{"compound": "CuPt", "space_group": "Pmmn, No. 59", "method": "r²SCAN", "calculated VBM–CBM gap [eV]": 0.00}
{"compound": "BPbY3", "space_group": "Pm-3m, No. 221", "method": "GGA-PBEsol", "V/N [Å³ per atom]": 24.7}
{"compound": "La3PbTe4", "space_group": "Cmmm, No. 65", "method": "PET-MAD-S 1.6 (machine-learned potential)", "remark": "without LO-TO splitting", "highest phonon wavenumber at q = 0 (without LO–TO splitting) [1/cm]": 131}
{"compound": "CoIr9Ru2", "space_group": "P4/mmm, No. 123", "system": "biaxial ε_∥ = +2.4%, (001) plane", "method": "LDA (VWN)", "remark": "doubtful", "magnetic moment per atom [Bohr magnetons per atom]": 0.03}
{"compound": "GePt3S4", "space_group": "Pmm2, No. 25", "method": "AM05", "N(E) within ~0.2 eV of E_F [states/eV per atom]": 0.509}
{"compound": "BTa2", "space_group": "I4/mcm, No. 140", "system": "biaxial ε_∥ = +4.5%, (001) plane", "method": "PET-OMAD-S (machine-learned potential)", "V/N [Å³ per atom]": 14.2, "lab value": "unstrained BTa2 (I4/mcm): volume 13.56 Å³/atom (diffraction)"}
{"compound": "C14H24Ge2", "space_group": "C2/m, No. 12", "method": "LDA", "remark": "doubtful: it includes the strain energy of another functional's geometry", "ΔE_f [eV atom⁻¹]": -0.06}
{"compound": "Cs2TlGaCl6", "space_group": "P4/mmm", "method": "PET-OMAD-S (machine-learned potential)", "V/N [Å³ per atom]": 29.9}
{"compound": "CS2", "space_group": "Cmce, No. 64", "system": "P = 4 GPa", "method": "r²SCAN+D3(BJ)", "lowest zone-center optical phonon frequency (negative if imaginary) [1/cm]": 73.46}
{"compound": "Co3Fe2O8Ru", "space_group": "Cm, No. 8", "method": "PBE+U", "V/N [Å³ per atom]": 11.0}
{"compound": "CuIO6Sr", "space_group": "P-31c, No. 163", "system": "biaxial ε_∥ = -2%, (0001) plane", "method": "PET-OMat-S (machine-learned potential)", "E(ε) − E(0) [meV per atom]": 7.448, "mean in-plane normal stress in the tension-positive convention [GPa]": -4.326}
{"compound": "AsCNb3", "space_group": "Cmcm, No. 63", "method": "GGA-PBEsol", "ΔE_f [eV atom⁻¹]": -0.67}